| Formula | Symmetry | System | Functional | Mean atomic volume [A^3/atom] | measured |
|---|---|---|---|---|---|
| ordered MgTe0.2Se0.8 | Immm | - | r2SCAN | 22 | - |
| Ni2B | I4/mcm | - | r2SCAN | 9 | volume = 8.82 Å³/atom (diffraction) |
| NiCu5Pt2 | I4/mmm | - | PBEsol | 12 | - |
| AuPdRhZr | Pmmm | -1.6% [010] uniaxial strain | PET-MAD-S 1.6 (machine-learned potential) | 16 | - |
| B19 PtMo | - | -1.6% biaxial strain parallel to (010) | PBEsol | 15 | - |
| MoCo2Nb2Ta | Cmmm | - | SG4 | 15 | - |
| Hf5Sc | P-62m | - | PET-MAD-S 1.6 (machine-learned potential) | 23 | - |
| ZrCaN2 | R-3m | - | PET-MAD-S 1.6 (machine-learned potential) | 13 | - |
| PbSnIn2 | F222 | - | PBEsol | 27 | - |
| MgBaAsBr | P4/nmm | - | vdW-DF | 31 | - |
| KLi5Bi2 | P3m1 | - | SG4 | 25 | - |
| ordered Sr0.2Ca0.8O | C2/m | +1.6% biaxial strain parallel to (001) | MACE-MPA-0 (machine-learned potential) | 15 | - |
| Rb3TeF | Pm-3m | - | HSE06 | 34 | - |
| WNb2 | I4/mmm | - | HSE06 | 17 | - |
| HfLi2Sr2Se5 | C2/m | - | HSE06 | 24 | - |
| TaZrP | P-62m | - | LDA | 16 | - |